When MAX-phase AlTi2N (15 GPa) is calculated with PET-OMAD-S (machine-learned potential), the V/N is 11.8 Å^3/atom.
We ran PBEsol on Nb3Sb (space group Pm-3n) (-2.4% axial strain in the [001] direction) and found that its electron-phonon resistivity at 300 K is 57.6 micro-ohm cm. Experiment gives unstrained Nb3Sb (Pm-3n) a resistivity of 72 μΩ cm (single crystal, 300 K, four-probe ac).
When SbAl3As4 (space group P-43m) is calculated with PBEsol, the E_f is -0.14 eV atom⁻¹.
We ran PBEsol on hexagonal Y2O2S and found that its ρ is 5.016 g/cm^3, its average distance from each atom to its closest neighbor is 2.367 angstrom, its lattice constant a is 3.761 angstrom, its lattice constant c is 6.535 angstrom and its average nearest-neighbor distance at the 4-coordinate Y site is 2.253 angstrom. Experimentally, it has a density of 4.9 g/cm³ (Tb-activated phosphor) and a = 3.78, c = 6.563 Å (hexagonal La2O3 type).
When A-type La2O3 (-0.5% axial strain in the [11-20] direction) is calculated with PET-MAD-S 1.6 (machine-learned potential), the E(ε) − E(0) is 0.092 meV/atom and the σ_uniaxial (tensile > 0) is -0.325 GPa.
When LiBaF3 (space group Pm-3m) (+1% uniaxial strain along [001]) is calculated with r2SCAN, the calculated smallest valence-to-conduction band gap at the same k-point is 7.413 eV. In experiments on unstrained LiBaF3 (Pm-3m), the band gap is 9.8 eV.
When Al2GaSbP2 (space group P3m1) is calculated with PBE, the E_f is -0.35 eV atom⁻¹.
We ran LDA on Al2CuRh (space group Fm-3m) and found that its density of states within about 0.2 eV of the Fermi energy is 0.342 states/eV per atom, its mean carrier speed at the Fermi energy is 8.601 10⁵ m/s, its Voigt–Reuss–Hill shear modulus is 55.76 GPa, its aggregate Young's modulus Y (VRH) is 151.8 GPa, its elastic stiffness coefficient c11 is 209.3 GPa and its elastic stiffness coefficient c12 is 169.5 GPa.
When TiSiO4 (space group F-43m) is calculated with PBEsol, the calculated band gap is 4.09 eV.
When InCuAg2 (space group I-4m2) is calculated with PBEsol, the elastic stiffness coefficient c33 is 126.3 GPa, the elastic stiffness coefficient c44 is 49.09 GPa, the polarization-averaged intraband plasma energy is 8.735 eV, the intraband plasma frequency ωp (E ∥ ab) is 8.774 eV, the ħω_p,c is 8.656 eV and the direction-averaged ρλ is 8.408 10⁻¹⁶ Ω m².
When rocksalt BaSe (4 GPa) is calculated with PBEsol, the V/N is 32.6 Å^3/atom. Measurements on BaSe (Fm-3m) at ambient pressure find a volume of 35.94 Å³/atom (diffraction).
When B2 AlIr (space group Pm-3m) is calculated with RPBE (remark: doubtful), the density of states within about 0.2 eV of the Fermi energy is 0.257 states/eV per atom.
When D019 AlTi3 is calculated with PET-OMAD-S (machine-learned potential), the V/N is 16.1 Å^3/atom. In experiments on it, the volume is 16.72 Å³/atom (300 K, diffraction).
We ran PBEsol on KMgBi (space group P4/nmm) (remark: doubtful) and found that its harmonic mean of the directional hole effective masses is 0.145 m₀.
We ran LDA on AlNbRu2 (space group P4/mmm) and found that its E_f is -0.56 eV atom⁻¹.
When CdTe (4 GPa) is calculated with PBEsol, the harmonic mean of the directional hole effective masses is 0.159 m₀. Experiment gives CdTe (zincblende, F-43m) at ambient pressure a hole mass of 0.75 m_e (300 K).
We ran r2SCAN on B2 AgMg (10 GPa) and found that its density of states within about 0.2 eV of the Fermi energy is 0.256 states/eV per atom, its mean carrier speed at the Fermi energy is 13.61 10⁵ m/s, its polarization-averaged intraband plasma energy is 8.943 eV and its direction-averaged ρλ is 8.779 10⁻¹⁶ Ω m².
When MoTaN2 (space group Pmm2) is calculated with PET-OMat-S (machine-learned potential) (remark: without LO-TO splitting), the highest optical phonon frequency at Γ is 619 1/cm.
When scheelite WSrO4 (space group I41/a) is calculated with PBEsol, the Voigt–Reuss–Hill shear modulus is 31.96 GPa, the aggregate Young's modulus Y (VRH) is 83.46 GPa, the elastic stiffness coefficient c11 is 120.1 GPa, the elastic stiffness coefficient c12 is 64.57 GPa and the elastic stiffness coefficient c13 is 44.27 GPa.
When gamma-AlTi (space group P4/mmm) (2 GPa) is calculated with r2SCAN, the density of states within about 0.2 eV of the Fermi energy is 0.784 states/eV per atom and the mean carrier speed at the Fermi energy is 4.169 10⁵ m/s.
When ZrNbC (space group R3m) is calculated with PET-MAD-S 1.6 (machine-learned potential), the E_f is -0.63 eV atom⁻¹.
When body-centered cubic Rb is calculated with r2SCAN, the electron-phonon resistivity at 300 K is 5.0 micro-ohm cm. Experimentally, it has a resistivity of 12 μΩ cm (291 K).
When B2 TlY is calculated with PBEsol, the ρ is 9.384 g/cm^3, the average distance from each atom to its closest neighbor is 3.230 angstrom, the lattice constant a is 3.730 angstrom and the average nearest-neighbor distance at the 8-coordinate Y site is 3.230 angstrom. Experimentally, TlY (Pm-3m) has a = 3.751 Å (CsCl type, 298 K).
We ran r2SCAN on Cs3Sb (space group P63/mmc) and found that its harmonic mean of the directional hole effective masses is 1.475 m₀.